Calculated properties

* Sc3BiO4S2 (#38): MACE-MPA-0 (machine-learned potential) highest zone-center phonon frequency of the computed cell 646.5 cm^-1
* LuY2Ni3Sb3 (#156): PBE (remark: doubtful: the gap is so narrow that the bands may be inverted) conduction-band effective mass 0.75 m_0
* zinc-blende aluminum antimonide, (110)-oriented surface, 11.0 Å thick layer: r2SCAN+D3(BJ) CBM depth below vacuum 4.28 eV [measured: electron affinity 3.6 eV (single crystal, (110) face, 300 K)]
* Cd2Hg3ZnTe6 (#8), (010)-oriented surface, 13.5 Å thick layer: r2SCAN ionization potential (IP) 5.21 eV
* sodium orthoantimonate (Na3SbO4) (#13): PBE mass per unit volume 4.147 g/cm^3, average nearest-neighbor distance 2.133 angstrom, cell length a 5.878 angstrom, unit-cell edge length b 6.677 angstrom, c 5.516 angstrom, β (conventional cell) 109.6 degrees [measured: a = 5.795, b = 6.595, c = 5.418 Å (diffraction, on the paper's own axes)]
* α-MnTe (P63/mmc), (11-20) surface, 4.2 Å film: PBEsol (remark: not the ground state) D(E) averaged from about 0.4 eV below to about 0.4 eV above EF 0.717 states/eV per atom, electron spin polarization in an energy window around EF 6.86 %, maximum site-projected spin moment 4.024 μB
* Y3InP4 (#221): SCAN computed VBM–CBM gap 0.00 eV
* Sn7GeSi4C4 (Cm): PET-OMat-S (machine-learned potential) highest zone-center phonon frequency of the computed cell 817.6 cm^-1, E_mix (ref. Ge2SiC and Sn2SiC, both Pmn21) -0.070 meV atom⁻¹